tetragonal YNbO<sub>4</sub> in #88 by DFT (r2SCAN) => cell volume per atom 12.4 Å3/atom [lab value: YNbO4 (C2/c): volume = 12.36 Å³/atom (diffraction)]
Ga<sub>3</sub>AlNSb<sub>3</sub> in #25 by hybrid DFT (HSE06) (remark: without LO-TO splitting) => highest-frequency Γ mode without LO–TO splitting 377 1/cm